Calculated properties

[LDA] ZrPbTe (#129): electronic DOS in a window of about ±0.2 eV centered on the Fermi energy = 0.306 states/eV per atom
[LAK] AlGa2NAs2 (#44) (remark: doubtful: the gap is so narrow that the bands may be inverted): harmonic average of the effective mass of holes over crystal directions = 0.151 m_0
[MACE-MPA-0 (machine-learned potential)] PbSi3CGe3 (#160): G_VRH = 30.57 GPa, Hill-averaged Young's modulus = 80.07 GPa, elastic stiffness coefficient c11 = 115.1 GPa, elastic stiffness coefficient c12 = 48.87 GPa, elastic stiffness coefficient c13 = 42.96 GPa, elastic stiffness coefficient c33 = 131.5 GPa
[AM05] Rb2MoCl4Br2 (#139): net magnetization = 0.22 Bohr magnetons per atom
[PBE0] ScAlN2 (R3m), at 12 GPa: calculated direct band gap = 5.182 eV
[mTASK] MnCuZn6 (#123), under biaxial strain of +2% in the (001) plane: calculated Eg = 0.00 eV
[GGA-PBEsol] HfZn3 (P63/mmc): mean atomic volume = 15.4 Å^3/atom
[GGA-PBEsol] K3RbCdAs2 (R3m): formation energy per atom = -0.39 eV/atom
[SevenNet-l3i5 (machine-learned potential)] TaPtCu4 (#216): G_VRH = 45.02 GPa, Hill-averaged Young's modulus = 125.6 GPa, elastic stiffness coefficient c11 = 266.2 GPa, elastic stiffness coefficient c12 = 166.7 GPa, elastic stiffness coefficient c44 = 42.08 GPa, Poisson's ratio (Voigt–Reuss–Hill average) = 0.395
[r²SCAN] Ba2SrCu3O6 (#12): mean atomic volume = 14.5 Å^3/atom
[SevenNet-0 (machine-learned potential)] CdZn2In2O6 (#160), under biaxial strain of -1.5% in the (11-20) plane: minimum optical phonon frequency ω_min at the Γ point (imaginary modes negative) = 41.23 1/cm
[evGW0@r2SCAN] monoclinic Ga2O3, uniaxial [010] strain of +2%: calculated Eg = 4.61 eV; vs measured: unstrained Ga2O3 (β, C2/m): band gap = 4.6 eV
[WC] InGaPBi (#156): elastic stiffness coefficient c44 = 18.62 GPa, Poisson's ratio (Voigt–Reuss–Hill average) = 0.301, vL (polycrystal) = 3.680 km/s, aggregate shear-wave velocity VS = 1.963 km/s, θD^el = 213.1 K
[LDA] Au3TaSe4 (P-43m): harmonic average of the effective mass of holes over crystal directions = 0.383 m_0, G_VRH = 18.23 GPa, Hill-averaged Young's modulus = 47.19 GPa, elastic stiffness coefficient c11 = 73.83 GPa, elastic stiffness coefficient c12 = 20.36 GPa
[PET-MAD-S 1.6 (machine-learned potential)] Hg5S2Se3 (Imm2) (remark: without LO-TO splitting): highest-frequency Γ mode without LO–TO splitting = 257 1/cm
[GW (G₀W₀@PBEsol)] ScNbO4 (#12), under biaxial strain of +1.6% in the (001) plane: calculated direct band gap = 5.547 eV; vs measured: unstrained ScNbO4 (monoclinic wolframite-type, P2/c): band gap = 4.8 eV (powder, UV-vis diffuse reflectance)
[r²SCAN] SiO2 (#62): formation energy per atom = -2.81 eV/atom; vs measured: SiO2 (alpha quartz, P3121): formation enthalpy = -910.94 kJ/mol
[r²SCAN] MgRhCuSn (#216): formation energy per atom = -0.32 eV/atom
[LDA] Pt5Ag (Cmmm) (remark: doubtful: it includes the strain energy of another functional's geometry): formation energy per atom = 0.03 eV/atom
[GGA-PBEsol] GeB2Se4 (I422) (remark: without LO-TO splitting): highest-frequency Γ mode without LO–TO splitting = 695 1/cm
[mBEEF] B4P2AsSb (P3m1): mean atomic volume = 13.6 Å^3/atom
[WC] HfZr2Zn3 (#123): electronic DOS in a window of about ±0.2 eV centered on the Fermi energy = 0.258 states/eV per atom
[SevenNet-0 (machine-learned potential)] antifluorite Li2Te, (001)-plane biaxial strain: -1.5%, cell clamped out of plane: minimum optical phonon frequency ω_min at the Γ point (imaginary modes negative) = 219.7 1/cm
[HSE] In4Ga3P3As4 (#160): calculated direct band gap = 0.688 eV, harmonic average of the effective mass of holes over crystal directions = 0.152 m_0